compound	symmetry	theory	result	experimental value
Hg2MoSe2	P3m1	HSEsol	calculated minimum direct energy gap 0.80 eV; crystal density 9.64 g/cc; E_hull (compound itself excluded from the hull) 39 meV/atom	-
H2TeO4 (metatelluric acid)	No. 14	hybrid DFT (HSE06)	calculated minimum direct energy gap 3.98 eV	-
IF5 (iodine pentafluoride)	No. 79	hybrid DFT (HSE06)	calculated minimum direct energy gap 6.94 eV	-
BaY2NiO5	Immm	DFT-PBE	calculated minimum direct energy gap 1.03 eV	band gap 2.3 eV (photoemission and inverse photoemission)
AsP4Y	No. 11	hybrid DFT (HSE06)	calculated minimum direct energy gap 1.27 eV	-
LuOCl (lutetium oxychloride)	No. 198	r²SCAN+rVV10	calculated minimum direct energy gap 5.87 eV	-
RbBrF4	I4/mcm	hybrid DFT (HSE06)	calculated minimum direct energy gap 5.23 eV	-
CsNaGa2Te4	C222	HSEsol	calculated minimum direct energy gap 1.18 eV; crystal density 5.11 g/cc	-
stannite CuInS4Zn2	No. 121	hybrid DFT (HSE06)	calculated minimum direct energy gap 2.05 eV; crystal density 4.38 g/cc; E_hull (compound itself excluded from the hull) 3 meV/atom	-
BaSb	No. 187	r²SCAN+rVV10	calculated minimum direct energy gap 1.10 eV	-
Gd3BiO4I4	Amm2	r²SCAN+rVV10	calculated minimum direct energy gap 3.35 eV	-
Cl7ScZr2	No. 149	hybrid DFT (HSE06)	calculated minimum direct energy gap 0.68 eV	-
Ba3Sb2 (tribarium diantimonide)	No. 164	hybrid DFT (HSE06)	calculated minimum direct energy gap 1.13 eV	-
CoCuO3	No. 148	r²SCAN+U	calculated minimum direct energy gap 1.10 eV	-
BF3 (boron trifluoride)	No. 92	hybrid DFT (HSE06)	calculated minimum direct energy gap 10.90 eV	-
NaFeO2	Pna21	r²SCAN+U	calculated minimum direct energy gap 3.57 eV	-